{"formula": "BiTeI", "sg": "#156", "case": "two-dimensional structure, 3 layers", "xc": "PBE+D3(BJ)", "energy of cleavage [J/m2]": 0.34}
{"formula": "Mn2P2As3BrCl2", "sg": "#8", "xc": "HSE", "total magnetic moment per atom [μB/atom]": 0.87}
{"formula": "In4Te2SeS", "sg": "#156", "case": "neutral point defect S_{Se}, 32-atom cell", "xc": "PBE+D3(BJ)", "average outward displacement of the defect's nearest neighbors [Å]": -0.044, "maximum displacement of a host atom from its unrelaxed position [Å]": 0.044}
{"formula": "SnGeSe2", "sg": "Pmc21", "case": "sheet, 4 layers", "xc": "HSE06@PBE", "remark": "doubtful: the step to a band edge, which was taken from another method's bands, may not hold here", "calculated E_gap [eV]": 0.54}
{"formula": "OsSe2", "sg": "#205", "xc": "rev-vdW-DF2", "remark": "doubtful", "density of states within about 0.4 eV of the Fermi energy [states/eV per atom]": 0.081}
{"formula": "CsPbI2Br perovskite", "sg": "#123", "xc": "SCAN", "atomic volume [Å3/atom]": 47.0, "experiment": "CsPbI2Br (P21/m): volume = 48.16 Å³/atom (295 K, diffraction)"}
{"formula": "ScTaMnCo", "sg": "#99", "case": "(110) surface plane, 4.3 Å film", "xc": "r²SCAN", "remark": "doubtful", "density of states within about 0.2 eV of the Fermi energy [states/eV per atom]": 1.013}
{"formula": "InGaZnO4", "sg": "#160", "case": "(11-20) surface plane, 4.9 Å film", "xc": "HSE06+D3(BJ)", "remark": "doubtful: the cells may differ in a second way, such as a distortion that only some of them made, so their differences needn't come from the stated change", "VBM depth below vacuum [eV]": 6.75}
{"formula": "BiSbI6", "sg": "#146", "case": "two-dimensional structure, 1 layer", "xc": "PBE+D3(BJ)", "calculated minimum direct energy gap [eV]": 2.461}
{"formula": "CdSe", "sg": "#129", "xc": "r2SCAN+D4", "calculated E_gap [eV]": 1.38, "experiment": "CdSe (phase not stated): band gap = 1.74 eV (bulk, direct)"}
{"formula": "GeSi3O8", "sg": "#10", "case": "neutral point defect V_{Si} (site 1 of 2), 48-atom cell, from the pure elements", "xc": "r²SCAN", "remark": "doubtful: it includes the strain energy of another functional's geometry", "energy of formation [eV]": 15.29}
{"formula": "K2SeS2", "sg": "#36", "xc": "PET-MAD-S 1.6 (machine-learned potential)", "atomic volume [Å3/atom]": 28.1}
{"formula": "Sn2GeSiO8", "sg": "#35", "case": "neutral point defect V_{O} (site 4 of 4), 24-atom cell", "xc": "GGA-PBEsol", "average outward displacement of the defect's nearest neighbors [Å]": -0.060, "maximum displacement of a host atom from its unrelaxed position [Å]": 0.357}
{"formula": "Al", "case": "point defect In_{Al}, 3.7% In", "xc": "GGA-PBE", "cell parameter a [Å]": 4.073, "doped-site bond distance d_avg, averaged over the 12 nearest neighbours [Å]": 2.935, "relative change in volume per atom [%]": 2.435}
{"formula": "ZnAl2S4", "sg": "Fd-3m", "case": "neutral Al vacancy, 28-atom cell", "xc": "GGA-PBE", "calculated max. energy gap near E_F [eV]": 2.079, "calculated occupied-unoccupied gap [eV]": 0.000, "experiment": "undoped ZnAl2S4 (Fd-3m): band gap = 3.5 eV (single crystal, 300 K, optical absorption edge)"}
{"formula": "B2 HfRu", "sg": "Pm-3m", "case": "(110) surface, 6.8 Å film", "xc": "r²SCAN", "remark": "doubtful: it includes the strain energy of another functional's geometry", "surface formation energy [J/m2]": 2.54}